Calculated properties

MgMoN2 (space group P63/mmc) by AM05 => atomic volume 10 Å³ per atom [expt.: volume 9.68 Å³/atom (298 K, diffraction)]
MoSSe (space group Pm, No. 6) by rev-vdW-DF2 (remark: doubtful) => average electron effective mass 0.62 mₑ
MgRh4CoGa2 (space group P4/mmm) by HISS => calculated bandgap energy 0.0 eV
Sc5AgSe8 (space group I-4, No. 82) by PBEsol => E_f -1.5 eV per atom
LiAgIn2Se4 (space group I-4, No. 82), under biaxial strain of +1% in the (100) plane by r2SCAN => average electron effective mass 0.16 mₑ
Rb3NiO2 (space group P4_2/mnm, No. 136) by PBEsol+DMFT => largest lasting magnetic moment of any d shell in the paramagnetic regime 1.042 μB, max. instantaneous d moment 1.196 μB
CrMoPAs3 (space group Cm, No. 8) by PBEsol => E_f -0.3 eV per atom
Pd2B (space group Pnnm), at 4 GPa by PBEsol => calculated bandgap energy 0.0 eV
Pd4Ag (space group R-3m, No. 166), -2% uniaxial strain parallel to [11-20] by r2SCAN => atomic volume 15 Å³ per atom
V4Zr (space group I4/m, No. 87) by LDA => calculated bandgap energy 0.0 eV
Pd5ZnAl2 (space group Cmmm, No. 65) by LDA (remark: doubtful: it includes the strain energy of another functional's geometry) => E_f -0.8 eV per atom
Y6IrO12 (space group R-3, No. 148), +4.5% uniaxial strain parallel to [0001] by r2SCANh => total magnetic moment per atom 0.2 μB per atom
Ta2MoAl8Ni (space group P3m1, No. 156) by PET-OMat-S (machine-learned potential) => E_f -0.2 eV per atom
IrMoO5 (space group Amm2, No. 38), under 2 GPa by r2SCAN => calculated bandgap energy 0.0 eV
BaNiO2 (space group P3_121, No. 152), ↑↑↓ by LDA+U => calculated bandgap energy 1.3 eV
Pb2SnS3 (space group Immm) by r2SCAN => cell length a 4.186 Å, lattice constant b 5.925 Å, c-axis length 12.57 Å, crystallographic density D_x 6.705 g cm⁻³, mean NN distance 2.939 Å